Relaxed structures from a DFT study of interstitial Ni in ZrO2 (P21/c)

They can include metastable forms and reference structures, such as a clean host or a free molecule. Learned potentials proposed many of the starting structures, and made any amorphous part.

A periodic cell (NiO48Zr24, charge +4), relaxed in DD-RSH-CAM with forces of up to 0.21 eV/Å left:
73
Lattice="6.0144 -5.2253 -5.2696 6.0144 5.2253 -5.2696 3.4302 0 10.5104" pbc="T T T"
O 8.63 0.993 -7.234
Zr 10.388 -0.104 -7.118
Zr 7.401 2.401 -6.412
O 8.848 -1.189 -6.062
O 10.805 1.317 -5.5
O 6.214 -1.286 -5.12
O 6.288 3.937 -5.122
O 10.985 -1.091 -5
O 8.199 -3.467 -4.553
Ni 9.609 0.205 -4.567
O 8.299 1.495 -4.508
Zr 9.924 -2.636 -3.988
Zr 6.802 0.168 -3.711
Zr 12.26 0.208 -3.672
O 8.667 -0.914 -3.481
O 10.477 1.185 -2.939
O 5.459 -3.868 -2.828
O 5.376 1.317 -2.75
O 5.819 -1.33 -2.499
O 5.86 3.857 -2.504
O 10.934 -1.453 -2.426
O 7.763 -4.267 -1.91
O 7.735 0.875 -1.899
O 12.862 0.898 -1.868
O 2.582 1.009 -1.852
Zr 4.216 -0.193 -1.513
Zr 9.469 -0.242 -1.473
Zr 6.601 2.302 -1.151
Zr 6.564 -2.804 -1.131
O 8.221 -1.708 -0.817
O 3.013 -1.633 -0.692
O 8.146 3.563 -0.729
O 10.125 1.268 -0.176
O 4.947 1.371 -0.106
O 5.399 -1.228 0.127
O 10.526 -1.284 0.152
O 7.251 -3.533 0.726
O 7.307 1.668 0.733
O 12.455 1.687 0.737
Zr 9.01 -2.424 1.098
Zr 3.886 -2.268 1.119
Zr 9.005 2.812 1.1
Zr 1.005 0.224 1.484
Zr 6.19 0.183 1.541
Zr 11.215 0.225 1.479
O 12.938 -0.928 1.776
O 7.807 -0.964 1.869
O 2.63 -0.924 1.894
O 7.793 4.249 1.904
O 9.657 -3.903 2.499
O 9.687 1.327 2.478
O 4.58 1.215 2.561
O 4.95 -1.41 2.776
O 10.133 -1.35 2.76
O 10.125 3.87 2.768
O 6.917 0.911 3.382
Zr 8.577 -0.218 3.729
Zr 3.395 -0.25 3.788
Zr 8.585 4.962 3.772
Zr 10.709 -2.858 4.112
Zr 5.698 -2.807 4.186
Zr 5.704 2.347 4.206
O 7.337 -1.675 4.505
O 7.38 3.498 4.495
O 9.278 -3.971 5.105
O 9.322 1.28 5.143
O 4.101 1.258 5.159
O 4.52 -1.29 5.405
O 6.466 1.651 6.031
Zr 8.148 2.8 6.33
Zr 8.08 -2.37 6.353
Zr 5.222 0.219 6.797
O 6.898 -0.927 7.175

A periodic cell (NiO48Zr24, charge +2), relaxed in HSE06:
73
Lattice="6.0144 -5.2253 -5.2696 6.0144 5.2253 -5.2696 3.4302 0 10.5104" pbc="T T T"
O 8.522 0.91 -7.078
Zr 10.198 -0.224 -6.759
Zr 7.297 -2.782 -6.375
Zr 7.313 2.39 -6.377
O 9.048 -1.757 -6.064
O 10.932 1.273 -5.367
O 6.267 -1.274 -5.182
O 11.398 -1.275 -5.15
O 6.211 3.964 -5.128
O 8.134 -3.617 -4.492
O 8.152 1.755 -4.485
Zr 9.886 -2.391 -4.173
Zr 9.903 2.781 -4.175
Zr 7.002 0.223 -3.791
Zr 12.099 0.204 -3.737
Zr 6.693 -5.022 -3.614
O 8.677 -0.911 -3.472
O 5.404 1.338 -2.793
O 10.522 1.334 -2.762
O 5.272 -3.849 -2.697
O 5.913 -1.378 -2.583
O 10.987 -1.357 -2.526
O 5.781 3.886 -2.487
O 7.69 0.858 -1.858
O 7.647 -4.373 -1.842
O 12.841 0.878 -1.841
Zr 4.492 -0.204 -1.666
O 2.559 0.806 -1.681
Zr 9.417 -0.229 -1.538
Zr 14.541 -0.222 -1.544
Zr 6.525 -2.837 -1.077
Zr 6.545 2.397 -1.108
O 8.25 3.497 -0.875
O 8.245 -1.753 -0.821
O 3.051 -1.61 -0.787
O 4.974 1.26 -0.152
O 10.079 1.268 -0.143
Ni 2.586 0 -0.005
O 5.434 -1.285 0.066
O 10.551 -1.27 0.104
O 7.265 -3.503 0.801
O 7.268 1.747 0.779
O 12.385 1.752 0.782
Zr 8.986 -2.392 1.086
Zr 8.988 2.832 1.078
Zr 6.089 0.221 1.505
Zr 11.213 0.228 1.499
O 2.612 -0.807 1.671
O 7.789 -0.88 1.802
O 12.94 -0.859 1.819
O 7.805 4.341 1.814
O 9.698 -3.882 2.519
O 4.489 1.337 2.488
O 9.642 1.355 2.487
O 4.917 -1.345 2.711
O 10.108 -1.335 2.723
O 10.126 3.887 2.743
O 6.81 0.883 3.416
Zr 3.404 -0.18 3.713
Zr 8.53 -0.206 3.698
Zr 5.629 -2.835 4.145
Zr 5.628 2.392 4.153
O 7.35 -1.724 4.43
O 7.348 3.477 4.451
O 4.066 1.255 5.13
O 9.232 1.273 5.111
O 9.182 -3.942 5.164
O 4.535 -1.256 5.371
O 6.366 1.727 6.105
Zr 8.091 -2.389 6.307
Zr 8.07 2.827 6.338
Zr 5.197 0.179 6.787
O 6.968 -0.854 7.073

A periodic cell (NiO48Zr24, charge +2, net moment 2 μB), relaxed in DD-RSH-CAM with forces of up to 0.12 eV/Å left:
73
Lattice="6.0144 -5.2253 -5.2696 6.0144 5.2253 -5.2696 3.4302 0 10.5104" pbc="T T T"
O 8.532 0.897 -7.109
Zr 10.194 -0.234 -6.747
Zr 7.301 -2.77 -6.381
Zr 7.352 2.38 -6.407
O 9.028 -1.73 -6.029
O 10.951 1.258 -5.362
O 6.248 -1.259 -5.188
O 11.37 -1.295 -5.127
O 6.295 4.013 -5.124
O 8.083 -3.554 -4.461
O 8.172 1.728 -4.52
Zr 9.898 2.769 -4.168
Zr 9.848 -2.381 -4.142
Zr 7.005 0.233 -3.802
Zr 12.104 0.199 -3.733
Zr 6.698 -4.996 -3.554
O 8.668 -0.898 -3.44
O 5.412 1.332 -2.808
O 10.539 1.325 -2.765
O 5.274 -3.849 -2.69
O 5.911 -1.378 -2.591
O 10.966 -1.357 -2.501
O 5.773 3.892 -2.472
O 7.69 0.888 -1.874
O 12.86 0.896 -1.864
O 7.657 -4.349 -1.831
O 2.573 0.855 -1.774
Zr 4.487 -0.23 -1.726
Zr 14.553 -0.214 -1.551
Zr 9.406 -0.224 -1.529
Zr 6.519 -2.835 -1.056
Zr 6.526 2.388 -1.098
O 3.103 -1.672 -0.818
O 8.22 -1.724 -0.792
O 8.212 3.511 -0.83
O 4.889 1.211 -0.156
O 10.091 1.27 -0.156
Ni 2.586 0 -0.005
O 5.415 -1.292 0.076
O 10.538 -1.272 0.117
O 7.277 -3.523 0.789
O 7.247 1.716 0.752
O 12.41 1.722 0.753
Zr 8.978 -2.388 1.09
Zr 8.977 2.833 1.074
Zr 6.076 0.213 1.511
Zr 11.224 0.223 1.49
O 2.598 -0.856 1.764
O 7.769 -0.897 1.825
O 12.939 -0.89 1.836
O 7.79 4.311 1.845
O 9.702 -3.871 2.505
O 4.496 1.331 2.483
O 9.664 1.355 2.462
O 4.913 -1.356 2.726
O 10.09 -1.326 2.726
O 10.119 3.893 2.747
O 6.825 0.913 3.385
Zr 3.396 -0.205 3.72
Zr 8.526 -0.2 3.694
Zr 5.637 -2.839 4.141
Zr 5.638 2.391 4.157
O 7.338 -1.704 4.441
O 7.368 3.508 4.479
O 4.083 1.26 5.119
O 9.26 1.293 5.087
O 9.201 -3.934 5.155
O 4.517 -1.262 5.381
O 6.404 1.712 6.06
Zr 8.097 -2.391 6.286
Zr 8.089 2.836 6.329
Zr 5.204 0.204 6.781
O 6.958 -0.879 7.062

A periodic cell (NiO48Zr24), relaxed in DD-RSH-CAM with forces of up to 0.25 eV/Å left:
73
Lattice="6.0144 -5.2253 -5.2696 6.0144 5.2253 -5.2696 3.4302 0 10.5104" pbc="T T T"
O 8.528 0.864 -7.116
Zr 10.243 -0.213 -6.785
Zr 7.356 -2.83 -6.373
Zr 7.365 2.379 -6.371
O 9.058 -1.7 -6.028
O 10.971 1.254 -5.4
O 6.236 -1.262 -5.158
O 11.393 -1.257 -5.126
O 6.211 3.959 -5.123
O 8.124 1.731 -4.501
O 8.087 -3.466 -4.435
Zr 9.844 -2.269 -4.133
Zr 6.926 0.253 -3.76
Zr 6.818 -5.01 -3.697
Zr 12.101 0.253 -3.744
O 8.643 -0.839 -3.427
O 5.327 -3.878 -2.755
O 5.375 1.348 -2.769
O 10.553 1.379 -2.776
O 5.828 -1.351 -2.567
O 10.96 -1.296 -2.502
O 5.778 3.892 -2.487
O 7.686 -4.351 -1.856
O 7.691 0.917 -1.861
O 12.87 0.927 -1.872
O 2.544 0.904 -1.848
Zr 4.265 -0.259 -1.575
Zr 9.399 -0.194 -1.527
Zr 14.548 -0.225 -1.544
Zr 6.512 -2.822 -1.123
Zr 6.495 2.384 -1.093
O 3.111 -1.828 -0.883
O 8.252 -1.727 -0.822
O 8.181 3.512 -0.777
O 4.903 1.289 -0.133
O 10.084 1.273 -0.146
O 5.565 -1.354 0.053
O 10.539 -1.271 0.124
O 7.304 -3.538 0.752
Ni 3.473 0.318 0.815
O 7.248 1.698 0.761
O 12.415 1.704 0.758
Zr 3.869 -2.35 1.032
Zr 8.977 -2.393 1.086
Zr 8.948 2.82 1.11
Zr 6.052 0.179 1.533
Zr 11.225 0.216 1.508
O 7.775 -0.932 1.849
O 12.922 -0.909 1.832
O 2.501 -0.956 1.877
O 7.767 4.309 1.855
O 9.663 -3.884 2.49
O 9.655 1.334 2.48
O 4.498 1.403 2.519
O 10.104 -1.352 2.747
O 4.926 -1.318 2.794
O 10.091 3.882 2.765
O 6.838 0.906 3.393
Zr 8.538 -0.224 3.715
Zr 3.361 -0.232 3.78
Zr 5.631 -2.833 4.151
Zr 5.634 2.39 4.152
O 7.33 -1.7 4.469
O 7.329 3.518 4.469
O 9.227 -3.952 5.121
O 4.081 1.25 5.132
O 9.219 1.272 5.114
O 4.48 -1.282 5.412
O 6.393 1.705 6.028
Zr 8.104 -2.379 6.329
Zr 8.086 2.825 6.347
Zr 5.195 0.218 6.79
O 6.899 -0.904 7.072
